Computed values

Tl2TiO5 (space group Pnma) was studied in r²SCAN+rVV10, where its volume equals 12.7 Å³ per atom. Co18Au20Ge3 (space group #147) was studied in r2SCAN meta-GGA, where its formation energy equals 0.07 eV per atom. As measured, ZnTa2O6 (Pbcn) has a volume of 11.32 Å³/atom (diffraction). Within HSE06 hybrid DFT, ZnTa2O6 (space group Pbcn) is found to have a volume of 11.4 Å³ per atom. tungsten trioxide (space group #157) was studied in r2SCAN meta-GGA (remark: no self-trapped carrier was found), where its electron self-trapping energy equals 0.00 eV.